Calculated properties

r2SCAN+D3(BJ)-ATM run on Rh2Ga2Ge (space group P-3m1) finished: mean atomic volume = 15.4 Å³/atom
r2SCAN run on LiCuGa2Se2S2 (space group No. 5), +2.4% biaxial strain in the (010) plane, other dimensions held finished: strain-induced change in total energy = 8.989 meV per atom, average in-plane stress (σ_xx + σ_yy)/2 (tensile > 0) = 2.734 GPa
r2SCAN run on rhombohedral barium bismuth oxide, +1.5% biaxial strain in the (11-20) plane (remark: doubtful: the cells may differ in a second way, such as a distortion that only some of them made, so their differences needn't come from the stated change) finished: largest Ba–ligand distance in the first coordination shell = 2.820 Å, (11-20) out-of-plane strain = -1.900 %
PBEsol+D3(BJ) run on zinc-blende boron monophosphide (space group No. 216), -3.6% biaxial strain in the (111) plane finished: mean atomic volume = 10.6 Å³/atom; vs measured: unstrained BP (F-43m): volume 11.77 Å³/atom (diffraction)